Simulation summary

| Formula | Space group | Case | Theory | Remark | Result | measured |
|---|---|---|---|---|---|---|
| PtNiV2O6 | Pbam | - | PBE+U | - | lattice constant a 7.394 Å; lattice constant b 9.908 Å; lattice constant c 2.999 Å | - |
| Ba3HfSn2O9 | P4/mmm | -3% biaxial strain in the (001) plane | PET-OMat-S (machine-learned potential) | - | energy relative to the unstrained cell 27.31 meV/atom; mean in-plane stress, positive in tension -10.51 GPa | - |
| Ga2AlBN4 | Pm | - | PET-OMat-S (machine-learned potential) | - | energy of formation -0.74 eV per atom | - |
| Ag2CuGa | P4/mmm | at 16 GPa | AM05 | - | theoretical band gap 0.00 eV | - |
| MnFe2Ni | P4/mmm | -1% uniaxial strain along [001] | CHGNet 0.3.0 (machine-learned potential) | - | volume 10.6 Å³ per atom | - |
| WS3 | Pm-3m | +2.4% biaxial strain in the (111) plane | optB88-vdW | doubtful | lowest optical phonon at the zone centre (negative if imaginary) -68.92 cm⁻¹ | - |
| ordered Zr0.2Hf0.8N | I4/m | - | MACE-MPA-0 (machine-learned potential) | - | bulk modulus 275 GPa | - |
| GaAlN2 | P3m1 | P3m1 order with 12% unlike pairs | HSE06@PBE | - | theoretical band gap 3.77 eV | - |
| HfVSe4 | P2/m | - | LDA (VWN) | - | density of states within about 0.2 eV of the Fermi level 0.561 states/eV per atom; spin polarisation near the Fermi level 51.57 %; largest spin moment on one atom 0.941 μB | - |
| ordered Rb1.5K1.5AgO | P-4m2 | - | SevenNet-0 (machine-learned potential) | - | shear modulus (Hill average) 10.64 GPa; Young's modulus (Hill average) 26.98 GPa; elastic constant C11 35.98 GPa; elastic constant C12 10.90 GPa; elastic constant C13 11.10 GPa; elastic constant C33 36.18 GPa | - |
| Fe2IrPd | P4/mmm | -1.6% biaxial strain in the (001) plane | r2SCAN | - | largest spin moment on one atom 3.217 μB | - |
| VO2 | P42/mnm | on the lattice of SnO2 | PBEsol | - | mean distance to the nearest neighbour 2.035 Å; mean distance from the V site to its 6 nearest neighbours 2.064 Å | - |
| ordered Sn0.5Ge0.5O | P4/nmm | - | rVV10 | - | theoretical smallest direct gap 0.931 eV | - |
| Y2O2Te | I4/mmm | +2% biaxial strain in the (001) plane | HSE06@PBE | - | theoretical smallest direct gap 2.984 eV | - |
| PtTeSe | P3m1 | - | PBE+D3(BJ) | - | density of states within about 0.2 eV of the Fermi level 0.343 states/eV per atom; mean Fermi velocity 5.452 10⁵ m/s | - |
| TiGeSi | F222 | - | PBE | - | lattice constant a 4.935 Å; lattice constant b 8.471 Å; lattice constant c 8.700 Å; density 5.428 g/cm³; mean distance to the nearest neighbour 2.596 Å; shortest distance from Ti to its first shell of neighbours 2.599 Å | - |
| rhombohedral BiFeO3 | R3c | - | MACE-MPA-0 (machine-learned potential) | not the ground state | volume 13.1 Å³ per atom | volume = 12.40 Å³/atom (10 K, diffraction) |
| CuInAsCl | - | sheet | r2SCAN | doubtful | work function 4.24 eV | - |
| Mg3Zn2Se5 | Immm | - | MACE-MPA-0 (machine-learned potential) | - | volume 20.2 Å³ per atom | - |
| Li2PtZn | P4/mmm | - | RPBE | - | density of states within about 0.2 eV of the Fermi level 0.354 states/eV per atom | - |
| IrCoNi2Si8 | R3m | at 6 GPa | PBEsol | - | volume 13.0 Å³ per atom | - |
| Nb4Cr4CN3 | Amm2 | - | PBEsol | - | density of states within about 0.4 eV of the Fermi level 0.419 states/eV per atom | - |
| CoRu3AgCd3 | P4mm | - | PBE | - | net moment 0.35 μB per atom | - |
| HfTi2MoSi4 | Pmm2 | - | MACE-MPA-0 (machine-learned potential) | - | volume 15.4 Å³ per atom | - |
| Eu2Bi2O5 | P21/c | - | PBE+U | - | energy of formation -2.32 eV per atom | - |
| Sc5In2N7 | I4/mmm | +1% biaxial strain in the (110) plane | MACE-MPA-0 (machine-learned potential) | - | volume 12.1 Å³ per atom | - |
| GaBPSb | P3m1 | - | LDA | - | transverse speed of sound in a polycrystal 3.627 km/s; elastic Debye temperature 450.5 K | - |
| Cd2ZnS2Se | Imm2 | -1.2% uniaxial strain along [010] | HSE06@PBE | - | theoretical smallest direct gap 2.104 eV | - |
| PbBPF10 | P-62m | - | PBEsol | - | volume 14.1 Å³ per atom | - |
| ordered W0.5Mo0.5O3 | P21 | +3.38% shear strain between [100] and [010] | PBEsol | - | energy relative to the unstrained cell 2.705 meV/atom; shear stress 1.901 GPa | - |
| PbTiO3 | P4mm | +3.6% biaxial strain in the (100) plane | LDA | - | volume 12.6 Å³ per atom | unstrained PbTiO3 (P4mm): volume = 12.66 Å³/atom (90 K, diffraction) |
| TiTaNbC3 | P3m1 | - | PBE | - | volume 10.9 Å³ per atom | - |